Simulation summary

Measurements on KMnF3 (Pm-3m) find a = 4.186 Å (cubic perovskite, 293 K).
Q: What does revPBE give for cubic KMnF3?
A: The a-axis length is 4.318 Å.

When Ba2ZrS4 (I4/mmm) is measured, a = 4.854, c = 15.911 Å (single crystal, 100 K, single-crystal X-ray diffraction).
Q: What does GGA-PBEsol give for Ruddlesden-Popper Ba2ZrS4?
A: The a-axis length is 4.926 Å and the unit cell dimension c is 15.571 Å.

Measurements on BaSn5 (P6/mmm) find a = 5.368, c = 7.097 Å (hexagonal, AlB2-derived variant, 300 K, powder x-ray diffraction with Si internal standard).
Q: What does BEEF-vdW give for BaSn5 (space group P6/mmm)?
A: The a-axis length is 5.477 Å and the unit cell dimension c is 7.304 Å.

Q: What does GGA-PBEsol give for Ba2V4Te3O18 (space group C2/c)?
A: The a-axis length is 20.011 Å, the b lattice parameter is 5.579 Å, the unit cell dimension c is 14.647 Å and the β is 99.16 deg.

Experimentally, Ni2SiO4 (Fd-3m) has a = 8.045 Å (spinel).
Q: What does vdW-DF2 give for gamma-Ni2SiO4?
A: The a-axis length is 8.269 Å.

As measured, YH2 (Fm-3m) has a = 5.205 Å.
Task: estimate the GGA-PBEsol result for delta-YH2.
Answer: a-axis length 5.153 Å

As measured, ZrAu2 (I4/mmm) has a = 3.544, c = 8.732 Å (MoSi2 type).
Q: What does r2SCAN meta-GGA give for ZrAu2 (space group I4/mmm)?
A: The a-axis length is 3.572 Å and the unit cell dimension c is 8.819 Å.

In experiments on La2O3 (P-3m1), a = 3.937, c = 6.132 Å (P-3m1 lanthanum oxide, powder XRD).
Q: What does revPBE give for hexagonal La2O3 (space group P-3m1)?
A: The a-axis length is 3.957 Å and the unit cell dimension c is 6.261 Å.

Experiment gives MnCr2S4 (Fd-3m) a = 10.07 Å (spinel).
Task: estimate the vdW-DF-cx result for spinel MnCr2S4 (space group Fd-3m).
Answer: a-axis length 9.932 Å

When VCo3 (P63/mmc) is measured, a = 5.032, c = 12.27 Å (diffraction).
Task: estimate the B3LYP result for VCo3 (space group P63/mmc).
Answer: a-axis length 5.223 Å and unit cell dimension c 12.888 Å

When CeN (Fm-3m) is measured, a = 5.021 Å (B1).
Task: estimate the r²SCANh result for CeN (space group Fm-3m).
Answer: a-axis length 5.151 Å

In experiments on KNbO3 (Pm-3m), a = 4.021 Å (cubic perovskite).
Task: estimate the MS2 result for KNbO3 (space group Pm-3m).
Answer: a-axis length 3.995 Å

In experiments on PdS2 (Pbca), a = 5.46, b = 5.541, c = 7.531 Å (diffraction, on the paper's own axes).
Q: What does BEEF-vdW give for orthorhombic PdS2 (space group Pbca)?
A: The a-axis length is 5.536 Å, the b lattice parameter is 5.627 Å and the unit cell dimension c is 8.262 Å.

Experimentally, TiSe2 (P-3m1) has a = 3.536, c = 6.021 Å (1T, powder X-ray diffraction).
Task: estimate the revPBE+D3 result for 1T-TiSe2 (space group P-3m1).
Answer: a-axis length 3.453 Å and unit cell dimension c 5.727 Å

When FeSi (P213) is measured, a = 4.476 Å (FeSi type (B20)).
Q: What does r2SCAN meta-GGA give for ε-FeSi (space group P2_13)?
A: The a-axis length is 4.399 Å.

Experimentally, ReB4 (P63/mmc) has a = 2.93, c = 10.815 Å (hexagonal, puckered boron layers linked by B2 dumbbells, 300 K, synchrotron powder XRD).
Task: estimate the BEEF-vdW result for ReB4 (space group P63/mmc).
Answer: a-axis length 2.935 Å and unit cell dimension c 10.841 Å

Task: estimate the BLYP result for KSi2P3 (space group C2/c).
Answer: a-axis length 10.395 Å, b lattice parameter 10.395 Å, unit cell dimension c 21.689 Å and β 96.91 deg

As measured, CuSe3Br (Pmna) has a = 14.363, b = 4.488, c = 7.696 Å (diffraction, on the paper's own axes).
Task: estimate the PBE+D3 result for CuSe3Br (space group Pmna).
Answer: a-axis length 14.349 Å, b lattice parameter 4.416 Å and unit cell dimension c 7.641 Å

As measured, Cu2ZnSnSe4 (I-42m) has a = 5.681, c = 11.34 Å (stannite, 300 K).
Task: estimate the r2SCAN meta-GGA result for stannite Cu2ZnSnSe4.
Answer: a-axis length 5.690 Å and unit cell dimension c 11.417 Å

Experimentally, NaFeO2 (Pna21) has a = 5.672, b = 7.136, c = 5.377 Å (diffraction, on the paper's own axes).
Task: estimate the HSE06 hybrid DFT result for NaFeO2 (space group Pna21).
Answer: a-axis length 5.698 Å, b lattice parameter 7.090 Å and unit cell dimension c 5.396 Å

Experimentally, Fe3Al2Si4 (Cmcm) has a = 3.669, b = 12.385, c = 10.147 Å (293 K, diffraction, on the paper's own axes).
Q: What does r2SCAN meta-GGA give for Fe3Al2Si4 (space group Cmcm)?
A: The a-axis length is 3.626 Å, the b lattice parameter is 12.121 Å and the unit cell dimension c is 9.977 Å.

As measured, NbIr (P4/mmm) has a = 2.848, c = 3.863 Å (diffraction).
Task: estimate the r²SCAN+D3 result for CuAu-type NbIr.
Answer: a-axis length 2.848 Å and unit cell dimension c 3.855 Å

When YbS (Fm-3m) is measured, a = 5.696 Å (cubic).
Task: estimate the GGA-PBE result for rock-salt YbS (space group Fm-3m).
Answer: a-axis length 5.582 Å

Measurements on LiInTe2 (I-42d) find a = 6.419, c = 12.486 Å (tetragonal).
Q: What does rVV10 give for chalcopyrite LiInTe2 (space group I-42d)?
A: The a-axis length is 6.514 Å and the unit cell dimension c is 12.887 Å.